With optB88-vdW, we obtain for a 2D sheet of 1T-titanium diselenide (layer count 1) a DOS within ~0.2 eV of EF of 0.249 states/eV per atom.
Calculations on the (11-20) surface of Li3LaCSe [P3m1] (6.1 Å film) with DFT (PBE) yield a calculated energy band gap of 0.96 eV.
With DFT (PBE), we obtain for a neutral interstitial copper atom in InAlP2 [P-4m2, tetragonal] (32-atom supercell) a largest host-atom relaxation distance of 0.090 angstrom.
Calculations on ScGaN2 [R-3m, rhombohedral] with DFT (PBEsol) yield a calculated direct band gap of 2.847 eV.
Calculations on Ta substituting for Hf in HfPtSi [Pnma] (1 in 8) with DFT (PBE) yield a cell length a of 6.572 angstrom, a lattice constant b of 3.902 angstrom, a unit cell dimension c of 7.557 angstrom, a doped-site bond distance d_avg, averaged over the 15 nearest neighbours of 3.029 angstrom and a ΔV/V (per-atom volumes) of -0.817 %.
With DFT (PBEsol), we obtain for a neutral Ge vacancy (next to 4 Si) in Ge2Si [I-4m2] (30-atom cell, Si-rich) (remark: doubtful: it includes the strain energy of another functional's geometry) an E_form of 3.68 eV.
With RPBE, we obtain for a (001)-oriented surface of orthorhombic palladium monosilicide (12.1 Å thick) (remark: doubtful: it includes the strain energy of another functional's geometry) a surface energy of 1.37 J/m2.
Calculations on a neutral carbon antisite on the chlorine site (site 1 of 2) in a sheet of Sc4COCl4 (20-atom supercell, elemental reference states) with r2SCAN meta-GGA (remark: doubtful: it includes the strain energy of another functional's geometry) yield an E_form of 5.10 eV.
Calculations on the (010) surface of Ag3Zn [C2/m] (8.5 Å film) with DFT (PBE) (remark: doubtful: it includes the strain energy of another functional's geometry) yield a surface energy of 0.86 J/m2.
Calculations on a (010)-oriented surface of AuGa [Pnma, orthorhombic] (7.5 Å thick) with RPBE yield a work function Φ of 4.11 eV.
Calculations on AlPb2NbO6 [Pmm2, orthorhombic] with MACE-MPA-0 (machine-learned potential) yield a V/N of 13.0 Å^3/atom.
With PET-MAD-S 1.6 (machine-learned potential), we obtain for Ta [Im-3m] a V/N of 18.1 Å^3/atom. Experimentally, it has a volume of 18.01 Å³/atom (diffraction).